{"compound": "Tm2CuB4O10", "space_group": "P21/c", "method": "r²SCAN", "F_vib including zero-point energy at 50 K [meV/atom]": 103, "F_vib including zero-point energy at 100 K [meV/atom]": 102, "F_vib including zero-point energy at 200 K [meV/atom]": 96, "F_vib including zero-point energy at 298 K [meV/atom]": 86, "F_vib including zero-point energy at 600 K [meV/atom]": 25, "F_vib including zero-point energy at 1000 K [meV/atom]": -105}
{"compound": "cubic TaMnRuSn", "space_group": "F-43m", "method": "r²SCAN", "remark": "signs depend on the cell's orientation", "piezoelectric coefficient d14 [pC/N]": -3.9}
{"compound": "K2PtCl4", "space_group": "P4/mmm", "method": "r²SCAN+rVV10", "K c-axis RMS displacement at 298 K [Å]": 0.142, "√⟨u_⊥c²⟩ of K at 298 K [Å]": 0.165, "Pt c-axis RMS displacement at 298 K [Å]": 0.135, "√⟨u_⊥c²⟩ of Pt at 298 K [Å]": 0.124, "Cl c-axis RMS displacement at 298 K [Å]": 0.171, "√⟨u_⊥c²⟩ of Cl at 298 K [Å]": 0.136}
{"compound": "cubic tungsten dinitride (WN2)", "space_group": "Fd-3m", "method": "r²SCAN", "atomization energy per atom with SOC [eV atom⁻¹]": 6.01}
{"compound": "monoclinic K2AuAsS4", "space_group": "P21/m", "method": "r²SCAN+rVV10", "rms displacement of As along the a axis at 298 K [Å]": 0.140, "b-axis RMS displacement of As at 298 K [Å]": 0.127, "As c-axis RMS displacement at 298 K [Å]": 0.112, "rms displacement of S along the a axis at 298 K [Å]": 0.186, "b-axis RMS displacement of S at 298 K [Å]": 0.174, "S c-axis RMS displacement at 298 K [Å]": 0.138}
{"compound": "SnP4", "space_group": "P21/c", "system": "electrons", "method": "r²SCAN + SOC", "remark": "The undoped crystal's own electrons and holes change the coefficient by 10 μV/K or more up to 10²¹ per cm³ at 300 K, up to 10²¹ at 600 K and up to 10²¹ at 900 K, and the second set's often at heavier doping and lower temperature too. Those values hang on the overlap, and on giving electrons and holes the same relaxation time. r2SCAN can close a real gap. HSE06 gives these bands no gap", "thermopower at room temperature for a doping level of 1e+18 cm⁻³ [uV/K]": -28, "thermopower at room temperature for a doping level of 1e+19 cm⁻³ [uV/K]": -28, "thermopower at room temperature for a doping level of 1e+20 cm⁻³ [uV/K]": -34, "thermopower at room temperature for a doping level of 1e+21 cm⁻³ [uV/K]": -46}
{"compound": "cubic Fe13Ge3", "space_group": "Pm-3m", "method": "r²SCAN", "average linear thermal expansivity at room temperature [10⁻⁶/K]": 12.6, "average linear CTE (300–1000 K) [10⁻⁶/K]": 13.1, "coefficient of thermal expansion at room temperature in the full quasiharmonic approximation [10⁻⁶/K]": 13.3, "electronic contribution to the CTE [10⁻⁶/K]": -0.2, "thermodynamic Gruneisen parameter (300 K)": 1.78, "thermal pressure coefficient γV at room temperature [MPa/K]": 5.7}
{"compound": "tetragonal spinel lithium zinc niobate", "method": "r²SCAN", "remark": "signs depend on the cell's orientation", "r41 [pm/V]": 0.46}
{"compound": "kutnahorite (CaMn(CO3)2)", "method": "r²SCAN+U", "Ca c-axis RMS displacement at 298 K [Å]": 0.090, "√⟨u_⊥c²⟩ of Ca at 298 K [Å]": 0.094, "Mn c-axis RMS displacement at 298 K [Å]": 0.093, "√⟨u_⊥c²⟩ of Mn at 298 K [Å]": 0.087, "C c-axis RMS displacement at 298 K [Å]": 0.092, "√⟨u_⊥c²⟩ of C at 298 K [Å]": 0.083}
{"compound": "AgBiIn4S8", "space_group": "R3m", "system": "at 300 K", "method": "r²SCAN", "lattice heat conductivity [W/(m·K)]": 1.7, "isotopically pure lattice thermal conductivity [W/(m·K)]": 1.7, "lattice thermal conductivity at a grain size of 100 nm [W/(m·K)]": 1.1, "phononic thermal diffusivity [mm²/s]": 1.0, "isochoric volumetric heat capacity [MJ/(m³ K)]": 1.61, "heat-capacity-weighted mean anharmonic linewidth relative to frequency (%)": 3.9}
{"compound": "tetragonal TaSiAs", "space_group": "P4/nmm", "method": "PBEsol + SOC", "a-axis plasma energy [eV]": 2.0, "c-axis plasma frequency [eV]": 2.4}
{"compound": "rhombohedral Sc2VMoO6", "space_group": "R3", "system": "300 K", "method": "r²SCAN+U", "lattice heat conductivity [W/(m·K)]": 14, "isotopically pure lattice thermal conductivity [W/(m·K)]": 14, "lattice thermal conductivity at a grain size of 100 nm [W/(m·K)]": 8.0, "phononic thermal diffusivity [mm²/s]": 4.9, "isochoric volumetric heat capacity [MJ/(m³ K)]": 2.79, "heat-capacity-weighted mean anharmonic linewidth relative to frequency (%)": 1.2}
{"compound": "orthorhombic Li2CdSiO4", "space_group": "Pmn21", "system": "free carriers (electrons)", "method": "HSE06 + SOC", "thermopower at room temperature for a doping level of 1e+18 cm⁻³ [uV/K]": -386, "thermopower at room temperature for a doping level of 1e+19 cm⁻³ [uV/K]": -198, "thermopower at room temperature for a doping level of 1e+20 cm⁻³ [uV/K]": -61}
{"compound": "tetragonal yttrium dicarbide", "space_group": "I4/mmm", "method": "r²SCAN", "thermal pressure coefficient along the a axis at room temperature [MPa/K]": 3.5, "thermal pressure coefficient along the b axis at room temperature [MPa/K]": 3.5, "thermal pressure coefficient along the c axis at room temperature [MPa/K]": 2.6}
{"compound": "L12 Cu3Au", "space_group": "Pm-3m", "method": "r²SCAN", "Raman scattering efficiency S of the strongest mode [×10⁻⁹ per cm per sr]": 0, "total Raman efficiency S_tot [×10⁻⁹ per cm per sr]": 0}
{"compound": "alpha-GaPO4", "space_group": "P3121", "method": "r²SCAN", "electron Fröhlich coupling constant": 2.22, "polaron binding energy for electrons [meV]": 153, "electron effective mass including polaronic renormalisation [mₑ]": 0.77, "hole Fröhlich parameter αh": 13.4, "effective longitudinal optical phonon frequency [meV]": 67}
{"compound": "hexagonal Mn3TiO8", "space_group": "P63mc", "method": "r²SCAN+U and HSE06", "stiffness matrix element C11 [GPa]": 302, "stiffness matrix element C12 [GPa]": 94.2, "stiffness matrix element C13 [GPa]": 89.7, "stiffness matrix element C33 [GPa]": 213, "stiffness matrix element C44 [GPa]": 68.2}
{"compound": "KNaMnO2", "space_group": "Cccm", "method": "r²SCAN+U", "rms displacement of Mn along the a axis at 298 K [Å]": 0.088, "b-axis RMS displacement of Mn at 298 K [Å]": 0.096, "Mn c-axis RMS displacement at 298 K [Å]": 0.087, "rms displacement of O along the a axis at 298 K [Å]": 0.110, "b-axis RMS displacement of O at 298 K [Å]": 0.109, "O c-axis RMS displacement at 298 K [Å]": 0.109}
{"compound": "SmPd2Al3", "space_group": "P6/mmm", "method": "r²SCAN", "root-mean-square displacement of Sm along one axis at 0 K [Å]": 0.035, "root-mean-square displacement of Pd along one axis at 0 K [Å]": 0.038, "root-mean-square displacement of Al along one axis at 0 K [Å]": 0.053}
{"compound": "graftonite ferrous phosphate", "method": "HSE06", "optical permittivity ε_opt": 3.05, "optical refractive index": 1.75, "optical birefringence": 0.015, "electronic zero-frequency reflectivity R(0)": 0.074, "αe [Å³ per formula unit]": 14.7, "measured": "Fe3(PO4)2 (sarcopside, P21/c): refractive index = 1.73 (at 589 nm, greatest principal value, natural mineral)"}
{"compound": "orthorhombic strontium pyroniobate (Sr2Nb2O7)", "space_group": "Cmcm", "system": "holes in the valence band", "method": "r²SCAN + SOC", "thermopower at room temperature for a doping level of 1e+18 cm⁻³ [uV/K]": 715, "thermopower at room temperature for a doping level of 1e+19 cm⁻³ [uV/K]": 517, "thermopower at room temperature for a doping level of 1e+20 cm⁻³ [uV/K]": 318, "thermopower at room temperature for a doping level of 1e+21 cm⁻³ [uV/K]": 119}
{"compound": "monoclinic CaLaAl3O7", "space_group": "P21", "method": "r²SCAN", "remark": "without LO-TO splitting", "maximum zone-center phonon frequency (no LO-TO splitting) [cm-1]": 908}
{"compound": "rhombohedral potassium tetraselenoantimonate (K3SbSe4)", "space_group": "R3c", "method": "r²SCAN+rVV10", "root-mean-square displacement of K along one axis at 298 K [Å]": 0.204, "root-mean-square displacement of Sb along one axis at 298 K [Å]": 0.136, "root-mean-square displacement of Se along one axis at 298 K [Å]": 0.163}
{"compound": "orthorhombic Rb2CuCl3", "space_group": "Pnma", "method": "HSE06", "optical permittivity ε_opt": 2.69, "optical refractive index": 1.64, "optical birefringence": 0.034, "electronic zero-frequency reflectivity R(0)": 0.059, "αe [Å³ per formula unit]": 14.3}
{"compound": "rhombohedral Bi2Ge2Te5", "space_group": "R3m", "system": "600 K", "method": "r²SCAN+rVV10", "cubic force at classical thermal amplitudes (% of harmonic)": 29, "100 × τ_4ph⁻¹/τ_total⁻¹ for heat-carrying modes": 17, "off-diagonal contribution to lattice thermal conductivity in percent": 17}
{"compound": "triclinic ZnInGaSe3S", "space_group": "P1", "system": "holes in the valence band", "method": "HSE06 + SOC", "thermopower at 600 K for a doping level of 1e+18 cm⁻³ [uV/K]": 641, "thermopower at 600 K for a doping level of 1e+19 cm⁻³ [uV/K]": 445, "thermopower at 600 K for a doping level of 1e+20 cm⁻³ [uV/K]": 263, "thermopower at 600 K for a doping level of 1e+21 cm⁻³ [uV/K]": 116}
{"compound": "CsCl-type ruthenium aluminide", "system": "Al 2p core level, reference: aluminium, in space group 225", "method": "r²SCAN", "binding energy EB (EF = 0) [eV]": 71.60, "XPS binding energy shift [eV]": -1.10, "initial-state shift [eV]": -1.59, "final-state contribution to the core-level shift [eV]": 0.49}
{"compound": "trigonal Mg2Ga2S5", "space_group": "P-3m1", "method": "r²SCAN and r²SCAN+rVV10", "static dielectric constant": 9.5}
{"compound": "orthorhombic Mn(SO2)2(AsF6)2", "space_group": "Fdd2", "method": "r²SCAN+U", "enthalpy of formation [eV atom⁻¹]": -2.08}
{"compound": "Pr2ThS5", "space_group": "Pnma", "method": "r²SCAN", "highest infrared-active longitudinal optical mode frequency [cm-1]": 342}
{"compound": "SrCa4Se5", "space_group": "C2/m", "method": "r²SCAN+rVV10", "shortest Ca–Se bond length [Å]": 2.93, "shortest Sr–Se bond length [Å]": 3.05}
{"compound": "tetragonal CaIrSi3", "space_group": "I4mm", "method": "PBEsol + SOC", "EPC constant λ": 0.55, "proportion of the total e-ph coupling strength λ carried by the three lowest-lying branches [%]": 35, "superconducting critical temperature Tc [K]": 2.3, "anisotropic superconducting transition temperature [K]": 2.4, "critical temperature Tc estimated with McMillan's equation [K]": 2.7, "critical temperature Tc estimated with the Allen–Dynes equation [K]": 2.7, "measured": "electron–phonon coupling constant = 0.56 (noncentrosymmetric tetragonal, CeIrSi3 structure type, single crystal, by McMillan's formula, specific heat with McMillan inversion), superconducting temperature = 3.6 K (from the specific heat's onset, on a multiphase polycrystal)"}